NaCaAs (space group P4/nmm)
functional: HSE
computed least direct gap: 1.60 eV

SmBiV2O8 (space group I-4)
functional: HSE
remark: 4f levels left out
computed least direct gap: 3.91 eV

Na3Hg6Sn4F23 (space group P1)
functional: HSE
computed least direct gap: 3.27 eV

TlCu3O2 (space group P-3m1)
functional: HSE
computed least direct gap: 2.07 eV
density: 6.59 g/cm³
energy above competing phases: 32 meV/atom

La2O2BrCl (space group P4mm)
functional: HSE
computed least direct gap: 5.49 eV

BaCu2O2 (space group I41/amd)
functional: HSE
computed least direct gap: 2.60 eV

LaGaO3 (space group Imma)
functional: HSE
computed least direct gap: 5.31 eV
observed: LaGaO3 (orthorhombic perovskite, Pnma): band gap 4.4 eV

GeSiAs2Se2 (space group Pnna)
functional: HSE
computed least direct gap: 2.40 eV

SnGe2O6 (space group P312)
functional: HSE
computed least direct gap: 2.54 eV
density: 6.70 g/cm³
energy above competing phases: 217 meV/atom

BPS4 (space group I222)
functional: HSE
computed least direct gap: 3.34 eV
observed: BPS4 (alloy, Ibam): band gap 3.3 eV (UV-vis-NIR spectroscopy)

CsAgZrTe3 (space group Cmcm)
functional: HSE
computed least direct gap: 0.32 eV

hexagonal gadolinium(III) hydroxide
functional: r²SCAN
computed least direct gap: 4.31 eV

CaHg2B6O12 (space group P-1)
functional: HSE
computed least direct gap: 4.65 eV
computed band gap with spin-orbit coupling: 4.68 eV
density: 4.38 g/cm³
energy above competing phases: 51 meV/atom

B2CN2 (space group Cm)
functional: HSE
computed least direct gap: 2.14 eV

TlErTe2 (space group R-3m)
functional: r2SCAN+rVV10
remark: 4f levels left out
computed least direct gap: 1.70 eV

Ag4CoSc3O8 (space group R-3m)
functional: HSE
computed least direct gap: 3.38 eV

LiCaN (space group Pnma)
functional: optB86b-vdW
computed least direct gap: 1.52 eV

ZrPO3N (space group Cc)
functional: r2SCAN+D4
computed least direct gap: 3.86 eV

CsKCd3O4 (space group Cm)
functional: HSE
computed least direct gap: 1.92 eV

NaMgCoH6 (space group P3m1)
functional: r²SCAN
computed least direct gap: 2.61 eV

NaTl2VO4 (space group Imm2)
functional: HSE
computed least direct gap: 3.83 eV

beta-bismuth monoiodide (space group C2/m)
functional: r2SCAN+rVV10
computed least direct gap: 0.98 eV
observed: band gap 0.14 eV (ARPES on cleaved)

δ-lithium aluminum oxide
functional: HSE
computed least direct gap: 8.37 eV
density: 3.54 g/cm³
energy above competing phases: 34 meV/atom
observed: density 3.51 g/cm³ (δ)

α-cesium antimony chloride (space group P-3m1)
functional: HSE
computed least direct gap: 2.99 eV
observed: Cs3Sb2Cl9 (orthorhombic beta phase, Pnma): optical gap 2.98 eV (UV-vis diffuse reflectance)

Pb2IF3 (space group P4/nmm)
functional: HSE
computed least direct gap: 3.26 eV

hafnia (space group Pnma)
functional: HSE
computed least direct gap: 6.27 eV
observed: HfO2 (phase not stated): smallest direct gap 5.9 eV

Nowotny–Juza lithium zinc phosphide
functional: HSE
computed least direct gap: 2.67 eV

La3NS3 (space group Pnma)
functional: r²SCAN
computed least direct gap: 1.71 eV

platinum dibromide (space group Pnnm)
functional: r2SCAN+rVV10
computed least direct gap: 1.51 eV

Ra2SrF6 (space group P-62m)
functional: HSE
computed least direct gap: 8.05 eV
density: 6.79 g/cm³
energy above competing phases: 62 meV/atom

NaInSiO4 (space group Pnma)
functional: HSE
computed least direct gap: 4.81 eV

LiTlO2 (space group R-3m)
functional: HSE
computed least direct gap: 2.16 eV